At the r2SCAN level, RbB2PO6 (Pna2_1) shows a magnetic moment of 0.0 μB/atom.
At the r2SCAN level, Fe2Ni3Pt3 (Im-3m) shows a shear modulus of 86 GPa and a Young's modulus of 230 GPa.
According to r2SCAN+U, VSbO3 (Pnma) has a bulk modulus of 156 GPa.
At the r2SCAN+rVV10 level, BaNb2O6 (R3m) shows a computed band gap of 2.5 eV. Measurements on BaNb2O6 (C2221) find a band gap of 3.77 eV (powder, diffuse reflectance).
At the HSE06+D3 level, (SF3)(BF4) (P3_1) shows a computed least direct gap of 7.95 eV, a density of 2.06 g/cm³ and an energy above competing phases of 9 meV/atom.
At the HSE06 level, KAg2SbS4 (I-42m) shows a computed band gap of 1.4 eV.
At the r2SCAN+U level, Ca3Mn2W2O12 (P1) shows a magnetic moment of 0.0 μB/atom.
At the r2SCAN level, LiSrO (P4/nmm) shows a density of 3.37 g/cm³, an energy above competing phases of 21 meV/atom, a cohesive energy of 4.04 eV/atom and a states at Fermi level of 0.17 per eV per atom.